With HSE06, we obtain for Ba4PtPd2 [I-42d, no. 122] a D(E) averaged from about 0.4 eV below to about 0.4 eV above EF of 0.469 states/eV per atom. With HSE06, we obtain for the (110) surface of LaYNi2Ge4 [Amm2] (7.4 Å film) an E_vac − EF of 3.78 eV. With r2SCAN, we obtain for the (010) surface plane of TaFeGe [Pnma, no. 62] (7.6 Å slab) (remark: doubtful) an E_vac − EF of 4.59 eV. With r²SCAN+D3(BJ)-ATM, we obtain for the (10-11) surface plane of Sc6TeO12 [R-3, no. 148] (11.8 Å slab) a conduction band minimum below the vacuum level of 2.91 eV. Calculations on an isolated sheet of CdCl2-type CdBr2 [R-3m, no. 166] (5 layers thick) with HSE06@PBE yield a calculated Eg of 3.99 eV. In the lab, bulk CdBr2 (R-3m) shows a band gap of 4.47 eV. With PBEsol, we obtain for the (11-20) surface plane of Ga5NP3As [R3m, no. 160] (3.8 Å slab) an ionization energy of 5.71 eV. Calculations on Pt4PdNi5 [P4/mmm, no. 123] with MACE-MPA-0 (machine-learned potential) yield a volume of 13.4 Å^3/atom. With HSE06, we obtain for a neutral nickel-on-gold antisite (Ni_Au) in Au2Ni3Sn2 [R-3m, no. 166] (28-atom supercell, elemental reference states) (remark: doubtful: it includes the strain energy of another functional's geometry) an E_form of 0.53 eV. Calculations on a neutral palladium-on-calcium antisite (Pd_Ca) in Ca2RhPdN [P4/mmm, no. 123] (40-atom supercell, elemental reference states) with PET-OMat-S (machine-learned potential) yield an E_form of 2.27 eV. With r2SCAN, we obtain for RbTlCdSe2 [C2/m, no. 12] a hole effective mass mh* harmonically averaged over directions of 1.042 mₑ. With vdW-DF-C09, we obtain for Cu2ZrTe3 [C2/m] (remark: doubtful: it includes the strain energy of another functional's geometry) a formation energy per atom of -0.40 eV/atom. Calculations on antimony incorporated on the magnesium sublattice (Sb_Mg) in Mg6TiO8 [Fm-3m, no. 225] (1/24 substitution) with r²SCAN+rVV10 yield a substitution energy of 7.93 eV. Calculations on scandium incorporated on the zirconium sublattice (Sc_Zr) in HfZrIr4Zn2 [P4/mmm, no. 123] (1/4 substitution) with r²SCAN+SOC (remark: doubtful: it includes the strain energy of another functional's geometry) yield a substitution energy of -0.04 eV. Calculations on silicon incorporated on the carbon sublattice (Si_C) in Hf3Zr2CN4 [I4mm, no. 107] (1/5 substitution) with r2SCAN yield a substitution energy of 4.22 eV. With r2SCAN, we obtain for V4CrMn [P4/mmm, no. 123] a formation energy per atom of -0.06 eV/atom. Calculations on the (11-20) surface of Pt2AuZn7 [P3m1] (8.5 Å film) with r2SCAN yield an avg. NN distance rNN of 2.541 Å, a slab thickness d between the centres of the outermost atoms of 7.190 Å and a minimum distance between any two atoms of 2.492 Å. With MS0, we obtain for beta-CuGaO2 a calculated widest band gap in the vicinity of the Fermi level of 0.204 eV and a calculated E_gap (HOMO-LUMO) of 0.204 eV. As measured, it has a band gap of 1.47 eV (powder, diffuse reflectance absorption edge). Calculations on Hf3ZrSe7Te [P3m1, no. 156] with mBEEF yield a D(E) averaged from about 0.4 eV below to about 0.4 eV above EF of 0.163 states/eV per atom. Calculations on the (010) surface plane of Tl2Cu2ZrS4 [C2/m, no. 12] (5.6 Å slab) with LDA yield an ionization energy of 4.85 eV. Calculations on neutral carbon in an interstitial position (C_i) in ScAsSe [I4/mmm, no. 139] (30-atom supercell, elemental reference states) with LDA (remark: doubtful: it includes the strain energy of another functional's geometry) yield an E_form of 3.92 eV. With PET-OMAD-S (machine-learned potential), we obtain for a neutral hafnium-on-tellurium antisite (Hf_Te) (site 3 of 3) in HfSeTe [Cm, no. 8] (27-atom supercell, elemental reference states) (remark: doubtful: it includes the strain energy of another functional's geometry) an E_form of 2.94 eV. With HSE06, we obtain for a neutral C vacancy (next to 3 Hf and 3 Zr) in HfZr2C2N [P3m1] (24-atom cell) a D(E) averaged from about 0.4 eV below to about 0.4 eV above EF of 0.190 states/eV per atom. Calculations on Sc3NiCu2 [Cmmm, no. 65] with r²SCAN+rVV10 yield a D(E) averaged from about 0.4 eV below to about 0.4 eV above EF of 0.654 states/eV per atom. Calculations on selenium incorporated on the tellurium sublattice (Se_Te) (next to 3 Mo) in WMo3S2Te6 [Imm2, no. 44] (1/12 substitution) with vdW-DF-C09 yield a calculated widest band gap in the vicinity of the Fermi level of 0.480 eV and a calculated E_gap (HOMO-LUMO) of 0.480 eV.